Computed values

Q: What does SevenNet-0 (machine-learned potential) give for NbPSe in No. 71 (remark: without LO-TO splitting)?
A: The top zone-centre optical mode is 384 cm-1.

Q: What does HSE give for Fe4Ir in No. 87?
A: The calculated electronic band gap is 0.00 eV.

Task: estimate the GGA-PBEsol result for BaHfV2O8 in No. 164.
Answer: volume per atom 16.3 Å³/atom

Experiment gives SeOF2 (Pca21) at ambient pressure a volume of 16.44 Å³/atom (diffraction).
Q: What does rVV10 give for SeOF2 in No. 11 (under 2 GPa)?
A: The volume per atom is 14.2 Å³/atom.

Q: What does HSE give for Cd4Zn2SeS3Te2 in No. 5?
A: The calculated lowest direct bandgap is 1.479 eV.

Q: What does revTPSS give for RuPd in No. 129?
A: The volume per atom is 14.0 Å³/atom.

Q: What does DD-r2SCANH+SOC give for PbZn5S4Te2 in Cm (on the lattice of HgZn5S4Te2)?
A: The calculated electronic band gap is 2.29 eV.

Q: What does HSE give for Cd3Pd3Zn2 in No. 71?
A: The density of states within about 0.4 eV of the Fermi energy is 0.228 states/eV per atom and the highest Γ-point phonon frequency of the simulation cell is 181.3 cm-1.